Computed values

PBE0@PBE predicts that a 2D slab of ε-indium monoselenide (1 layer) has a calculated band gap of 3.00 eV. In the lab, InSe (P-6m2) shows an optical gap of 1.9 eV (film, 2 layers, 300 K, photoluminescence). DFT (PBE) gives the (0001) facet of hexagonal tungsten disilicide in P6<sub>4</sub>22, No. 181 (8.9 Å film) a calculated band gap of 0.00 eV. Experimentally, WSi2 (hexagonal, P6222) has a band gap of 0.4 eV (film, from temperature dependence of resistivity, resistivity versus temperature). DFT (PBE) predicts that the (100) facet of β-tin-type indium(III) antimonide in I-4m2, No. 119 (9.0 Å film) has a calculated band gap of 0.00 eV. Experimentally, bulk InSb (sphalerite, F-43m) has a band gap of 0.18 eV (at Γ). HSE06@PBE predicts that the (11-20) facet of ordered Mg<sub>0.5</sub>Cd<sub>0.25</sub>Zn<sub>0.25</sub>O in P3m1, No. 156 (5.1 Å film) has a calculated band gap of 3.09 eV.